## SnHfS₄ [P2/m, No. 10], -1.5% equibiaxial strain in (100)
SevenNet-l3i5+D3(BJ) (machine-learned potential) results
volume: 22 Å³ per atom

## cubic Y2O3 [Ia-3]
GGA-PBEsol results
volume: 15 Å³ per atom
lab value: volume = 14.81 Å³/atom (diffraction)

## PbTlLi₂ [Fm3̄m, No. 225]
PET-OMat-S (machine-learned potential) results
shear modulus (Hill average): 14.61 GPa
Young's modulus (Hill average): 37.82 GPa
elastic constant C11: 48.26 GPa
elastic constant C12: 21.86 GPa
elastic constant C44: 15.63 GPa
Poisson's ratio (Hill average): 0.294

## PtSTe [Cm, No. 8], uniaxial [010] strain of +3%, laterally clamped
GGA-PBEsol results
mean distance to the nearest neighbour: 2.502 Å
shortest distance from Te to its first shell of neighbours: 2.641 Å
longest distance from Te to its first shell of neighbours: 2.696 Å

## LuSbPNF2 [Pm]
GGA-PBE results
shortest distance from Lu to its first shell of neighbours: 2.016 Å
longest distance from Lu to its first shell of neighbours: 2.233 Å

## MoS₂, ultrathin sheet
GGA-PBEsol results
ionization potential: 6.0 eV

## Bi₂CdSe₄, ultrathin sheet, constrained to the PbBi₂Se₄ lattice
HSE06+D3(BJ) results
calculated smallest direct gap: 1.742 eV

## Cs₂O₆IBr [Cm, No. 8]
GGA-PBEsol results
transverse speed of sound in a polycrystal: 1.621 km/s
elastic Debye temperature: 198.6 K

## Ba4PbHf5O15 [P4/mmm]
GGA-PBE results
mean electron effective mass: 1.05 electron masses

## WO₂ [P2₁/c, No. 14]
GGA-PBEsol results
density: 12.04 g/cm³
mean distance to the nearest neighbour: 2.028 Å
lattice constant a: 4.795 Å
lattice constant b: 4.510 Å
lattice constant c: 5.717 Å
β of the conventional cell: 105.6 °
lab value: density = 11.05 g/cm³, a = 5.557, b = 4.899 Å (single crystal, 104 K, synchrotron single-crystal X-ray diffraction, on the paper's own axes)

## LiAuSb [P4/nmm], -2% biaxial strain in the (100) plane
r²SCAN results
volume: 22 Å³ per atom

## NbTaLi₂O₆ [R3, No. 146], +1.6% equibiaxial strain in (0001)
HSE06@PBE results
calculated band gap: 5.5 eV

## SnSrTiZrO6 [F-43m]
GGA-PBEsol results
lowest optical phonon at the zone centre (negative if imaginary): -160.1 cm⁻¹
mean electronic relative permittivity: 6.922

## AuCuSnBi [P3m1]
r²SCAN results
lattice constant a: 4.389 Å
lattice constant c: 5.332 Å
density: 10.98 g/cm³
mean distance to the nearest neighbour: 2.707 Å

## SnSi₄C₅ [I4̄m2, No. 119], under an applied pressure of 5 GPa
PET-OMat-S (machine-learned potential) results
volume: 11 Å³ per atom

## WMo2ReS8, sheet
GGA-PBE results
lattice constant a: 3.180 Å
lattice constant b: 11.16 Å
mean distance to the nearest neighbour: 2.397 Å
height between the outermost atoms: 3.159 Å
shortest distance from Mo to its first shell of neighbours: 2.395 Å
longest distance from Mo to its first shell of neighbours: 2.467 Å